First-principles data

BeCdPb₂S₄ in P3m1, on the lattice of Pb2CdBeSe4 by DFT (r2SCAN) => calculated energy band gap 1.06 eV
Rb₂I₃BrF₂ in I4mm by DFT (PBEsol) => calculated energy band gap 0.94 eV
Pb2CdSn3S6 in C2/m by hybrid DFT (HSE06) => calculated energy band gap 0.72 eV
famatinite-type In₀.₇₅Ga₀.₂₅As by AM05 => calculated energy band gap 0.00 eV; vs measured: In0.75Ga0.25As (alloy, F-43m): band gap 0.57 eV (12 K, band-to-band photoluminescence peak)
SiC in P3m1, +1% uniaxial strain along [1-100] by hybrid DFT (HSE06) => calculated energy band gap 2.60 eV; vs measured: unstrained SiC (8-layer polytype, P63mc): band gap 2.8 eV (optical)
In2Te3 in Cmc21 by HSE12 => calculated energy band gap 1.00 eV; vs measured: In2Te3 (α, F-43m): band gap 1.2 eV (0 K)
AlCo₄Ti₅ in P4/mmm by AM05+SOC => calculated energy band gap 0.00 eV
SiH2Br2 in C2/c by evGW0@r2SCAN => calculated energy band gap 7.96 eV
Nb₂MgC in R3m by PBEsol+SOC => calculated energy band gap 0.00 eV
BeAl2SiN4 in I-42m by DFT (LDA) => calculated energy band gap 3.34 eV
Hf4NbWN6 in Amm2 by hybrid DFT (HSE06) => calculated energy band gap 0.00 eV
Zr₄SeS₅Te₂ in P1 by DFT (LDA) => calculated energy band gap 0.00 eV
HgCs₂Se₂ in C2/m by hybrid DFT (HSE06) => calculated energy band gap 2.58 eV; vs measured: HgCs2Se2 (Pbam): optical gap 2.9 eV (powder, diffuse reflectance onset)
Ni₂PtPd₅Co₄ in P1, P1 order with 40% unlike pairs by hybrid DFT (HSE06) => calculated energy band gap 0.00 eV
AuLiKFrTe₂ in P3m1 by hybrid DFT (HSE06) => calculated energy band gap 0.22 eV
wurtzite mercury selenide by hybrid DFT (HSE06) => calculated energy band gap 0.00 eV; vs measured: HgSe (F-43m): band gap 0.0 eV (zero-gap material)